We ran SevenNet-0 (machine-learned potential) on Ti3O in R-3c, rhombohedral (remark: without LO-TO splitting) and found that its top zone-centre optical mode is 248 cm^-1.
When Cu3Sn in P63/mmc, hexagonal (ε_biax = +1.5% in the (11-20) plane) is calculated with PET-MAD-S 1.6 (machine-learned potential), the cell volume per atom is 14 A^3/atom. In experiments on unstrained Cu3Sn (Cmcm), the volume is 14.29 Å³/atom (293 K, diffraction).
We ran PET-OMat-S (machine-learned potential) on V4WFe in Cmmm and found that its softest optical mode frequency at q = 0 (negative if unstable) is 177.3 cm^-1.
We ran MACE-MPA-0 (machine-learned potential) on Cd2HgCu2S5 in R3m, rhombohedral and found that its C44 is 12.70 GPa, its VRH Poisson's ratio is 0.360, its speed of sound (longitudinal, polycrystalline) is 3.873 km s⁻¹, its transverse sound velocity vt of the polycrystalline aggregate is 1.814 km s⁻¹ and its Debye temperature from elastic wave velocities is 214.7 K.